Calculated properties

With r²SCAN, we obtain for Sb2SeSTe (#9) a heat of formation of -0.18 eV atom⁻¹. With N12, we obtain for In2PAs (R3m) a heat of formation of -0.17 eV atom⁻¹. With rSCAN, we obtain for trititanium aluminide (#139) (remark: doubtful: it includes the strain energy of another functional's geometry) a heat of formation of -0.28 eV atom⁻¹. In the lab, Ti3Al (ε) shows a formation enthalpy of -110 kJ/mol. With TM, we obtain for Rb2KAt3 (#164) a heat of formation of -1.50 eV atom⁻¹. With MACE-MPA-0 (machine-learned potential), we obtain for La4Fe2Zn2BC (I4/mmm) a heat of formation of -0.16 eV atom⁻¹. With RPA@r2SCAN, we obtain for Co4NbV3 (I4/mmm) a heat of formation of -0.03 eV atom⁻¹. With MS0, we obtain for Cd5HgZn2Se8 (P3m1) (remark: doubtful: it includes the strain energy of another functional's geometry) a heat of formation of -0.56 eV atom⁻¹. Calculations on ordered InTe0.25Se0.25S0.5 (#160) with rVV10 yield a heat of formation of -0.47 eV atom⁻¹. With SCAN+rVV10, we obtain for RbLi2BiCl6 (R-3) a heat of formation of -1.76 eV atom⁻¹. With vdW-DF-cx, we obtain for D019 yttrium trialuminide (#194) a heat of formation of -0.46 eV atom⁻¹. When it is measured, the formation enthalpy is -185.6 kJ/mol (Calvet calorimetry). With r²SCAN, we obtain for MgZnZr6O2 (Fm-3m) a heat of formation of -1.14 eV atom⁻¹. Calculations on YSc5AlN7 (#160) with r2SCAN+D3(BJ) yield a heat of formation of -2.06 eV atom⁻¹. With PBEsol, we obtain for ZnAl2SnO6 (#146) a heat of formation of -2.31 eV atom⁻¹. Calculations on ordered HgS0.25Te0.75 (#160) with r2SCAN+SOC (remark: doubtful: it includes the strain energy of another functional's geometry) yield a heat of formation of -0.21 eV atom⁻¹. With LDA, we obtain for In8N5P3 (#156) (remark: doubtful: it includes the strain energy of another functional's geometry) a heat of formation of -0.05 eV atom⁻¹. With LDA, we obtain for B19 VPt a heat of formation of -0.57 eV atom⁻¹. Calculations on KCuTe (#63) with LDA yield a heat of formation of -0.39 eV atom⁻¹. With MACE-MPA-0 (machine-learned potential), we obtain for Pd2AuIn4 (#12) a heat of formation of -0.36 eV atom⁻¹. With PET-OMat-S+D3(BJ) (machine-learned potential), we obtain for H2InBr5 (#1) a heat of formation of -0.74 eV atom⁻¹. With BLYP, we obtain for Na2In2OSe3 (C2) (remark: doubtful: it includes the strain energy of another functional's geometry) a heat of formation of -1.04 eV atom⁻¹. Calculations on HgGa7 (#225) with r²SCAN yield a heat of formation of 0.17 eV atom⁻¹. With PET-OMAD-S (machine-learned potential), we obtain for full-Heusler TaRu2Al a heat of formation of -0.71 eV atom⁻¹. With r2SCAN+rVV10, we obtain for Sr2SnS3Se (#40) a heat of formation of -1.65 eV atom⁻¹. With MACE-MPA-0 (machine-learned potential), we obtain for Au2AgSn (#123) a heat of formation of -0.07 eV atom⁻¹.